{"formula": "NaAuSO4", "sg": "C2/c", "xc": "r²SCAN", "calculated bandgap energy [eV]": 2.1}
{"formula": "cubic perovskite LaScO3", "sg": "Pm-3m", "xc": "HSE06", "calculated bandgap energy [eV]": 4.2, "experimental value": "LaScO3 (Pnma): band gap = 6.0 eV (onset of optical conductivity)"}
{"formula": "calcium zirconium oxide", "sg": "Cc", "case": "NSP calculation", "xc": "r²SCAN", "calculated bandgap energy [eV]": 4.7}
{"formula": "UHf2B4", "sg": "Immm", "case": "NSP calculation", "xc": "r²SCAN", "calculated bandgap energy [eV]": 0.0}
{"formula": "Cs2SiTe3", "sg": "C2/m", "case": "no spin", "xc": "PBE", "calculated bandgap energy [eV]": 1.1}
{"formula": "cubic double perovskite Sr2CrOsO6", "xc": "PBE", "calculated bandgap energy [eV]": 0.3}
{"formula": "SmTeI", "sg": "Pmmn", "xc": "PBE", "remark": "4f levels left out", "calculated bandgap energy [eV]": 1.6}
{"formula": "Tl2SiCl6", "sg": "Fm-3m", "xc": "DD-RSH-CAM with spin-orbit coupling", "calculated bandgap energy [eV]": 4.9}
{"formula": "Hf(AsO4)Cl", "sg": "C2/c", "xc": "r²SCAN", "calculated bandgap energy [eV]": 4.7}
{"formula": "Nb5Au2Si", "sg": "I4/mcm", "xc": "PBE", "calculated bandgap energy [eV]": 0.0}
{"formula": "Be3MnO4", "sg": "P-43m", "xc": "r2SCAN+U", "calculated bandgap energy [eV]": 3.6}
{"formula": "RbPbSb", "sg": "P63mc", "xc": "HSE06", "calculated bandgap energy [eV]": 0.6}
{"formula": "BaB2S4", "sg": "Cc", "case": "start: r²SCAN", "xc": "GW (G₀W₀@r2SCAN)", "calculated bandgap energy [eV]": 4.4}
{"formula": "LiMn4AsTe3", "sg": "P2221", "xc": "r2SCAN+rVV10", "calculated bandgap energy [eV]": 1.1}
{"formula": "cubic Na3PSe4", "sg": "I-43m", "xc": "GW (G₀W₀@r2SCAN)", "calculated bandgap energy [eV]": 3.0}
{"formula": "beta-NaFeO2-type magnesium tin nitride", "xc": "DD-RSH-CAM with spin-orbit coupling", "calculated bandgap energy [eV]": 2.8, "experimental value": "MgSnN2 (alloy, Fm-3m): band gap = 2.3 eV"}
{"formula": "UNbO4(OH)2", "sg": "Pc", "xc": "HSE06", "calculated bandgap energy [eV]": 3.5}
{"formula": "PbTh3O7", "sg": "P21/m", "xc": "r²SCAN", "calculated bandgap energy [eV]": 3.3}
{"formula": "TlSO3F", "sg": "R-3m", "xc": "HSE06", "calculated bandgap energy [eV]": 5.9}
{"formula": "Na2In2GeS6", "sg": "I-42d", "xc": "r2SCAN+rVV10", "calculated bandgap energy [eV]": 2.8, "experimental value": "Na2In2GeS6 (Cc): band gap = 3.17 eV (powder, 298 K, UV-vis diffuse reflectance)"}
{"formula": "NaReN2", "sg": "P63/mmc", "case": "NSP calculation", "xc": "r²SCAN", "calculated bandgap energy [eV]": 0.2}
{"formula": "La3Tl", "sg": "Pm-3m", "xc": "r²SCAN", "calculated bandgap energy [eV]": 0.0, "experimental value": "band gap = 0 eV (L1_2, AuCu3 type, a metal, no gap)"}
{"formula": "Ti3V2B4C3", "sg": "P-3m1", "xc": "PBE", "calculated bandgap energy [eV]": 0.0}
{"formula": "MnO", "sg": "P63/mmc", "xc": "r2SCAN+U", "calculated bandgap energy [eV]": 2.1, "experimental value": "MnO (Fm-3m): band gap = 4.1 eV (powder, O K-edge x-ray emission and absorption)"}